crystal, symmetry, measured, theory, calculated VBM–CBM gap [eV]
Cs2(N3)I, P4/mbm, -, HSE06, 5.3
Ce1 I4 La1, "P2/m, monoclinic", -, HSE06, 0.0
O12 P4 Sb1, "C2/c, monoclinic", -, HSE06, 1.2
KHgNiCl6, C2, -, HSE06, 0.6
LiRh(SO4)2, C2/m, -, HSE06, 3.4
O10 Pb2 Se3 V1, "P2_1/c, monoclinic", -, HSE06, 3.6
O24 P6 Sb2 Ti1 V3, "P1, triclinic", -, HSE06, 1.7
Cl12 Cs4 K1 Pu3, "Im-3m, cubic", -, HSE06, 0.0
C8H6F3N5O2, "P-1, triclinic", -, r²SCAN+rVV10, 3.5
S8 Ti4 Zr1, "R-3m, rhombohedral", -, r²SCAN, 0.0
Fe1 I12 La6 Na1, "R-3, rhombohedral", -, HSE06, 1.6
Cl4 Mg1 Rb2, "I4/mmm, tetragonal", -, HSE06, 6.4
cubic perovskite TlMnF3, -, -, HSE06, 4.4
Ca1 F9 Pb2 Rb3, "P-3m1, trigonal", -, HSE06, 5.3
CsCl-type RbI, "Pm-3m, cubic", "RbI (rocksalt, Fm-3m): band gap = 6.1 eV", HSE06, 4.6
Cr1 O6 Pa1 Ru1, "P-31c, trigonal", -, HSE06, 1.6